## rock salt holmium monoselenide (space group Fm3̄m, no. 225)
r2SCAN results
volume: 23.2 Å³ per atom
experimental value: volume = 22.91 Å³/atom (diffraction)

## monoclinic LiBaB₃S₆ (space group Cc, no. 9)
HSE06 results
theoretical Eg (direct): 3.90 eV
theoretical band gap with SOC: 3.79 eV

## trigonal Ga₂ZrF₆ (space group P3̄m1, no. 164)
HSE06+D3 results
HSE06 maximum zone-center phonon frequency without the non-analytical term correction: 612 cm-1
HSE06-calculated scattering efficiency S of the strongest Raman band above 50 cm⁻¹: 2852.3 10⁻⁹ per cm and steradian
HSE06 area fraction of the strongest peak in the Raman spectrum: 93 %
HSE06 differential Raman cross section per unit volume summed over all non-LO lines above 50 cm⁻¹: 3069.4 10⁻⁹ per cm and steradian
frequency of the highest-intensity Raman-active mode at the HSE06 level: 90 cm-1

## Sc3InN2 (space group P63/mmc)
r2SCAN results
phonon-limited resistivity along the most conductive direction at 300 K: 12.21 μΩ·cm